Computed values

Q: What does DFT-r2SCAN give for PbSi3 [P-4m2]?
A: The density of electronic states g(E) within roughly 0.2 eV on either side of the Fermi level is 0.041 states/eV per atom, the G<sub>Hill</sub> is 44.78 GPa, the Hill Young's modulus E<sub>H</sub> is 110.6 GPa, the C<sub>11</sub> is 137.6 GPa, the C<sub>12</sub> is 24.52 GPa and the C<sub>13</sub> is 46.87 GPa.

Q: What does LAK give for BaSrNiSbO<sub>6</sub> [F-43m]?
A: The density of electronic states g(E) within roughly 0.2 eV on either side of the Fermi level is 0.167 states/eV per atom.

Task: estimate the DFT-HSE06 result for Ni<sub>2</sub>CuIn<sub>5</sub> [Imm2].
Answer: density of electronic states g(E) within roughly 0.2 eV on either side of the Fermi level 0.370 states/eV per atom

Q: What does rev-vdW-DF2 give for Sn<sub>2</sub>PSe<sub>2</sub> [R-3m] (+1.6% uniaxial deformation along [11-20])?
A: The density of electronic states g(E) within roughly 0.2 eV on either side of the Fermi level is 0.268 states/eV per atom, the strain energy is 1.705 meV atom⁻¹ and the uniaxial stress (tension positive) is 1.319 GPa.

Q: What does MS2 give for LaPtInO6 [P312] (on the lattice of LaPtAlO6)?
A: The density of electronic states g(E) within roughly 0.2 eV on either side of the Fermi level is 0.840 states/eV per atom.

Q: What does TM give for Pb3NiN2O [P4/mmm]?
A: The density of electronic states g(E) within roughly 0.2 eV on either side of the Fermi level is 0.481 states/eV per atom, the near-E<sub>F</sub> spin polarization is -29.73 % and the maximum local spin moment is 0.547 μ_B.

Task: estimate the DFT-r2SCAN result for Pt2Pd5 [C2/m] (+2% biaxial strain in the (001) plane, other dimensions held).
Answer: density of electronic states g(E) within roughly 0.2 eV on either side of the Fermi level 1.983 states/eV per atom, strain energy 15.91 meV atom⁻¹ and mean in-plane stress (negative in compression) 7.925 GPa

Task: estimate the PBEsol+SOC result for MoCu<sub>5</sub> [P-62m].
Answer: density of electronic states g(E) within roughly 0.2 eV on either side of the Fermi level 0.518 states/eV per atom

Q: What does DFT-PBEsol give for fcc cobalt metal?
A: The density of electronic states g(E) within roughly 0.2 eV on either side of the Fermi level is 1.144 states/eV per atom, the ⟨v<sub>F</sub>⟩ is 3.738 10⁵ m/s, the near-E<sub>F</sub> spin polarization is -74.06 %, the G<sub>Hill</sub> is 115.2 GPa, the Hill Young's modulus E<sub>H</sub> is 298.5 GPa and the C<sub>11</sub> is 333.1 GPa.
As measured, it has a Young's modulus of 199.7 GPa (β (fcc), 298 K) and a C11 of 225 GPa (298 K). As measured, Co (P63/mmc) has a shear modulus of 75 GPa.

Q: What does DFT-PBEsol give for Sc<sub>5</sub>CoGa<sub>4</sub> [P4/mmm] (-3% biaxial (001) strain at constant perpendicular cell length)?
A: The density of electronic states g(E) within roughly 0.2 eV on either side of the Fermi level is 0.426 states/eV per atom, the near-E<sub>F</sub> spin polarization is 1.74 %, the maximum local spin moment is 0.689 μ_B, the MCA energy (positive for easy-axis anisotropy) is 0.000 meV atom⁻¹, the E<sub>MCA</sub>/V (easy axis positive) is -0.004 MJ/m³ and the orbital contribution to the magnetic moment of the most magnetic element is 0.030 μ_B.

Q: What does TPSS give for ZrRu<sub>3</sub>N<sub>4</sub> [Cmmm] (at 12 gigapascals)?
A: The density of electronic states g(E) within roughly 0.2 eV on either side of the Fermi level is 0.866 states/eV per atom.

Task: estimate the DFT-PBEsol result for Mg2La2Sb2P [I4/mmm].
Answer: density of electronic states g(E) within roughly 0.2 eV on either side of the Fermi level 0.360 states/eV per atom, G<sub>Hill</sub> 35.55 GPa, Hill Young's modulus E<sub>H</sub> 88.36 GPa, C<sub>11</sub> 122.4 GPa, C<sub>12</sub> 35.45 GPa and C<sub>13</sub> 20.12 GPa

Task: estimate the BLYP result for TaFeNi<sub>2</sub> [P4/mmm].
Answer: density of electronic states g(E) within roughly 0.2 eV on either side of the Fermi level 0.809 states/eV per atom, ⟨v<sub>F</sub>⟩ 1.900 10⁵ m/s, near-E<sub>F</sub> spin polarization -91.62 % and maximum local spin moment 1.282 μ_B

Task: estimate the vdW-DF-C09 result for V<sub>3</sub>GeC [Cmcm].
Answer: density of electronic states g(E) within roughly 0.2 eV on either side of the Fermi level 0.627 states/eV per atom

Task: estimate the DFT-r2SCAN result for Si<sub>2</sub>CSn [Pmm2] (at 3 gigapascals) (remark: doubtful: the average over energy may be far from the value at the Fermi level itself, and can even change the other way).
Answer: density of electronic states g(E) within roughly 0.2 eV on either side of the Fermi level 0.375 states/eV per atom

Q: What does WC give for AlAuB<sub>4</sub> [P6/mmm]?
A: The density of electronic states g(E) within roughly 0.2 eV on either side of the Fermi level is 0.137 states/eV per atom.

Task: estimate the DFT-r2SCAN result for NbO [Pm-3m] (+1.5% uniaxial strain along [111], other dimensions held).
Answer: density of electronic states g(E) within roughly 0.2 eV on either side of the Fermi level 0.340 states/eV per atom, strain energy 3.340 meV atom⁻¹ and uniaxial stress (tension positive) 6.073 GPa

Task: estimate the SG4 result for Ti<sub>2</sub>Ta<sub>5</sub> [I4/mmm] (-3.6% biaxial (100) strain at constant perpendicular cell length).
Answer: density of electronic states g(E) within roughly 0.2 eV on either side of the Fermi level 1.529 states/eV per atom, strain energy 58.35 meV atom⁻¹ and mean in-plane stress (negative in compression) -15.72 GPa

Task: estimate the DFT-PBEsol result for MnAgCuAl [F-43m] (ε<sub>biax</sub> = +1% in the (001) plane).
Answer: density of electronic states g(E) within roughly 0.2 eV on either side of the Fermi level 0.342 states/eV per atom, ⟨v<sub>F</sub>⟩ 7.635 10⁵ m/s, near-E<sub>F</sub> spin polarization -8.12 %, maximum local spin moment 3.536 μ_B, MCA energy (positive for easy-axis anisotropy) 0.003 meV atom⁻¹ and E<sub>MCA</sub>/V (easy axis positive) 0.030 MJ/m³

Task: estimate the HSE03+SOC result for Cs<sub>2</sub>NaZnF<sub>6</sub> [Fm-3m] (ε<sub>biax</sub> = -1% in the (111) plane) (remark: doubtful: the average over energy may be far from the value at the Fermi level itself, and can even change the other way).
Answer: density of electronic states g(E) within roughly 0.2 eV on either side of the Fermi level 0.867 states/eV per atom

Q: What does DFT-r2SCAN give for Cu<sub>5</sub>Zn<sub>4</sub>Tl [P4/mmm]?
A: The density of electronic states g(E) within roughly 0.2 eV on either side of the Fermi level is 0.239 states/eV per atom.

Q: What does rev-vdW-DF2 give for germanium(IV) selenide [P-3m1]?
A: The density of electronic states g(E) within roughly 0.2 eV on either side of the Fermi level is 0.384 states/eV per atom, the ⟨v<sub>F</sub>⟩ is 3.060 10⁵ m/s, the G<sub>Hill</sub> is 15.98 GPa, the Hill Young's modulus E<sub>H</sub> is 41.45 GPa, the energy relative to the P41212 phase is 36.66 meV atom⁻¹ and the Poisson's ratio (Voigt–Reuss–Hill average) is 0.297.
In the lab, GeSe2 (amorphous) shows a shear modulus of 11 GPa and a Young's modulus of 27.5 GPa.

Task: estimate the r²SCAN+rVV10 result for Sc<sub>4</sub>PtPd<sub>2</sub>Zn [R-3m].
Answer: density of electronic states g(E) within roughly 0.2 eV on either side of the Fermi level 0.644 states/eV per atom

Task: estimate the DFT-r2SCAN result for double perovskite BaNdMn<sub>2</sub>O<sub>6</sub>.
Answer: density of electronic states g(E) within roughly 0.2 eV on either side of the Fermi level 0.102 states/eV per atom, near-E<sub>F</sub> spin polarization 100 % and maximum local spin moment 3.302 μ_B

Q: What does WC give for UPt [Cmcm] (ε<sub>biax</sub> = +3.6% in the (001) plane)?
A: The density of electronic states g(E) within roughly 0.2 eV on either side of the Fermi level is 2.194 states/eV per atom, the ⟨v<sub>F</sub>⟩ is 1.528 10⁵ m/s and the near-E<sub>F</sub> spin polarization is 23.62 %.

Q: What does DFT-r2SCAN give for MnFe<sub>3</sub>Co<sub>2</sub>Ni<sub>2</sub> [Amm2] (at 10 gigapascals)?
A: The density of electronic states g(E) within roughly 0.2 eV on either side of the Fermi level is 0.820 states/eV per atom, the near-E<sub>F</sub> spin polarization is -57.69 % and the maximum local spin moment is 3.101 μ_B.

Task: estimate the TPSS result for rock-salt gallium(III) phosphide [Fm-3m].
Answer: density of electronic states g(E) within roughly 0.2 eV on either side of the Fermi level 0.539 states/eV per atom and ⟨v<sub>F</sub>⟩ 8.039 10⁵ m/s

Q: What does DFT-HSE06 give for V<sub>3</sub>Pd<sub>2</sub>Pt [P4/mmm] (+1.6% uniaxial deformation along [110])?
A: The density of electronic states g(E) within roughly 0.2 eV on either side of the Fermi level is 0.535 states/eV per atom, the strain energy is 1.665 meV atom⁻¹ and the uniaxial stress (tension positive) is 2.533 GPa.

Task: estimate the r²SCAN+SOC result for Nb<sub>6</sub>CuAsP [P-6] (ε<sub>biax</sub> = +2.4% in the (0001) plane).
Answer: density of electronic states g(E) within roughly 0.2 eV on either side of the Fermi level 0.813 states/eV per atom, strain energy 13.49 meV atom⁻¹ and mean in-plane stress (negative in compression) 5.595 GPa

Task: estimate the DFT-PBEsol result for Fe9Ge [C2/m] (+0.8% uniaxial strain along [001]) (remark: doubtful).
Answer: density of electronic states g(E) within roughly 0.2 eV on either side of the Fermi level 0.814 states/eV per atom

Q: What does AM05 give for Ca<sub>2</sub>InGaN<sub>2</sub> [P4mm]?
A: The density of electronic states g(E) within roughly 0.2 eV on either side of the Fermi level is 0.142 states/eV per atom.

Task: estimate the HLE17 result for UMn<sub>2</sub>Ge<sub>2</sub> [I4/mmm] (ε<sub>biax</sub> = +2.4% in the (001) plane) (remark: doubtful).
Answer: density of electronic states g(E) within roughly 0.2 eV on either side of the Fermi level 0.978 states/eV per atom, near-E<sub>F</sub> spin polarization -56.60 % and maximum local spin moment 3.659 μ_B